compound & space group & case & method & remark & result & experiment \\
\hline
Pd$_{2}$GeSi & Pmc2$_{1}$ & - & GGA-PBE & - & volume per atom 15.8 Å³/atom & - \\
GaAlAs2 & Pmc21 & - & GGA-PBEsol & - & volume per atom 23.0 Å³/atom & - \\
PbSi$_{2}$Ge$_{3}$ & Imm2 & - & LDA & - & bulk modulus 70 GPa & - \\
gallium(II) sulfide & - & freestanding sheet, bilayer, parallel stacking, S over Ga & PBE+D4 & - & conduction band minimum below the vacuum level 3.87 eV & - \\
Bi$_{2}$ScAlO$_{6}$ & R3 & (1+1) SL & GGA-PBE & doubtful & hole effective mass (harmonic mean over directions) 2.050 m_e & - \\
platinum & I4/mmm & - & GGA-PBE & - & density of states N(E) averaged over approximately E$_{F}$ ± 0.4 eV 1.145 states/eV per atom & - \\
AlAg & Pmma & 3 + 3 superlattice & r²SCAN & - & density of states N(E) averaged over approximately E$_{F}$ ± 0.4 eV 0.254 states/eV per atom & - \\
tungsten ditelluride & - & freestanding sheet, bilayer, one layer rotated by 180°, Te directly above W & LDA & - & ionization potential (IP) 4.91 eV & - \\
Pb$_{4}$MnFeSe$_{4}$Te$_{2}$ & P3m1 & (1+1) SL & WC & - & density of states N(E) averaged over approximately E$_{F}$ ± 0.4 eV 0.384 states/eV per atom; spin polarisation of the electronic states near the Fermi level -52.62 %; maximum local spin moment 4.530 μB & - \\
Th$_{2}$SiGeTe$_{2}$ & P4/mmm & (1+1) SL & SevenNet-0 (machine-learned potential) & - & bulk modulus 73 GPa & - \\
NbWRe$_{2}$P$_{4}$ & Pmm2 & (2+2) SL & revPBE & - & volume per atom 14.9 Å³/atom & - \\
MoSSe & - & freestanding sheet, bilayer, one layer rotated by 180°, Se directly above S & r²SCAN & doubtful & ionization potential (IP) 6.20 eV & - \\
Ta$_{6}$SnSb & Pm$\bar{3}$ & (1+1) SL & LDA & - & volume per atom 17.8 Å³/atom & - \\
BaCdAsF & P4/nmm & - & GGA-PBE & - & crystal density 5.953 g/cm³; nearest-neighbor distance averaged over all atoms 2.743 Å; length of lattice vector a 4.454 Å; c lattice constant 9.665 Å; mean As–neighbor distance (4 nearest neighbors) 2.809 Å & a = 4.401 Å (powder) \\
WSeTe & - & sheet, two layers, turned 180°, Se over Te & r2SCAN+rVV10 & doubtful & conduction band minimum below the vacuum level 3.35 eV & - \\
InGaPAs & P-4m2 & 2 + 2 superlattice & r²SCAN & - & volume per atom 24.2 Å³/atom & - \\
Zn2SeTe & P3m1 & - & GGA-PBE & - & volume per atom 26.4 Å³/atom & - \\
Ni$_{4}$SiGe$_{3}$ & Pm & - & GGA-PBE & - & heat of formation -0.35 eV atom⁻¹ & - \\
Ni$_{2}$SeS & P$\bar{3}$m1 & (2+2) SL & PET-OMat-S (machine-learned potential) & - & G$_{VRH}$ 14.94 GPa; VRH Young's modulus 43.00 GPa; polycrystalline Poisson's ratio ν (Hill average) 0.439; polycrystalline P-wave velocity 4.582 km s⁻¹; v$_{t}$ (polycrystal) 1.506 km s⁻¹; Θ$_{D}$ (elastic) 209.8 K & - \\
MoSTe & - & sheet, two layers, parallel, Te over S & LDA & doubtful & ionization potential (IP) 5.95 eV & - \\
SnSSe & - & sheet, two layers, turned 180°, Se over S & PBE+D3(BJ) & - & calculated bandgap 0.57 eV & - \\
cobalt ditelluride & - & freestanding sheet, 180°-twisted bilayer, Te-on-Te stacking & LDA & - & work function Φ 4.98 eV & - \\
CdSnNP & P3m1 & - & PET-OMat-S (machine-learned potential) & - & C11 73.76 GPa; C12 74.86 GPa; C13 56.08 GPa; C33 127.6 GPa; C44 20.80 GPa; highest zone-center phonon frequency of the computed cell 403.2 cm^-1 & - \\
Fe$_{4}$Co & I4/m & - & MEAM (force field) & - & volume per atom 11.7 Å³/atom & - \\